| formula | symmetry | system | experimental value | method | remark | highest phonon wavenumber at q = 0 (without LO–TO splitting) [cm⁻¹] |
|---|---|---|---|---|---|---|
| La2Ge2Se | R-3m | in the unit cell of La2Ge2Te | - | PBEsol | without LO-TO splitting | 176 |
| HgZn2SeTe2 | P3m1 | - | - | Stillinger-Weber (force field) | without LO-TO splitting | 304 |
| costibite CoSbS | - | - | - | PBEsol | without LO-TO splitting | 358 |
| KTlInTaSe4 | I222 | - | - | PBEsol | without LO-TO splitting | 274 |
| MgHfPtZn | F-43m | pressure: 15 GPa | - | r2SCAN | without LO-TO splitting | 313 |
| Cd2Zn3S3Te2 | R3m | - | - | PET-OMAD-S (machine-learned potential) | without LO-TO splitting | 321 |
| EuGe2-type BaSi2 | - | +1.5% (10-10) biaxial strain | BaSi2 (orthorhombic, Pnma): highest zone-centre phonon = 486 cm⁻¹ (film, Raman microscopy) | r2SCAN | without LO-TO splitting | 399 |
| CoB | P-6m2 | - | - | optB88-vdW | without LO-TO splitting | 562 |
| KLaO2 | R3m | - | - | PBEsol | without LO-TO splitting | 414 |
| Li2NbAsO6 | R-3 | - | - | SevenNet-0 (machine-learned potential) | without LO-TO splitting | 808 |
| WTlOBr4 | C2/m | +1.6% (100) biaxial strain | - | rVV10 | without LO-TO splitting | 386 |
| CoPdNi2 | R3m | - | - | r2SCAN | without LO-TO splitting | 296 |
| AgHS | Aem2 | -0.75% (100) biaxial strain | - | rVV10 | without LO-TO splitting | 2392 |
| In4Al3P6Sb | Cm | under +4.5% shear between [001] and [010] | - | HSE06 | without LO-TO splitting | 434 |
| RbClF | I4/mmm | - | - | PBEsol | without LO-TO splitting | 424 |
| InGaY4Sb6 | Cm | - | - | MACE-MPA-0 (machine-learned potential) | without LO-TO splitting | 170 |
| 15R-SiC | - | uniaxial [11-20] strain of -0.8% | unstrained SiC (15R, R3m): highest zone-centre phonon = 965 cm⁻¹ (Raman) | r2SCAN | without LO-TO splitting | 949 |
| Ti3Ge | Pm-3m | - | - | HISS | without LO-TO splitting | 275 |
| V2PdGa | P4/mmm | - | - | MACE-MPA-0 (machine-learned potential) | without LO-TO splitting | 208 |
| HfZrPtS6 | P3m1 | +0.75% (0001) biaxial strain | - | r²SCAN+D3(BJ) | without LO-TO splitting | 355 |
| Cs2Y2CaMgSe6 | Amm2 | - | - | r2SCAN | without LO-TO splitting | 335 |
| GaAlB2N4 | Amm2 | -1.5% biaxial strain in the (001) plane | - | PBEsol | without LO-TO splitting | 959 |
| La2Ir2Cu | Immm | - | - | PBEsol | without LO-TO splitting | 219 |
| α-quartz GeO2 | P3_121 | uniaxial [1-100] strain of +1.6% | unstrained GeO2 (P3121): highest zone-centre phonon = 960 cm⁻¹ (Raman) | r2SCAN | without LO-TO splitting | 946 |
| AgCuF6 | P312 | under +3.6% shear between [11-20] and [1-100] | - | HISS | without LO-TO splitting | 578 |
| TaMo5Rh2 | P-4m2 | - | - | PBEsol | without LO-TO splitting | 297 |
| TiTaMo2 | Fm-3m | - | - | PET-OMAD-S (machine-learned potential) | without LO-TO splitting | 266 |
| B3 CaTe | - | - | - | PET-OMat-S (machine-learned potential) | without LO-TO splitting | 167 |
| AgCuTl2Te4 | I-4 | - | - | PET-MAD-S 1.6 (machine-learned potential) | without LO-TO splitting | 169 |
| KCo2P2 | I4/mmm | - | - | PBEsol | without LO-TO splitting | 404 |
| CaNiAuSi2 | I-4m2 | - | - | HSE06 | without LO-TO splitting | 395 |
| Mg4HgO5 | I4/m | - | - | PBEsol | without LO-TO splitting | 578 |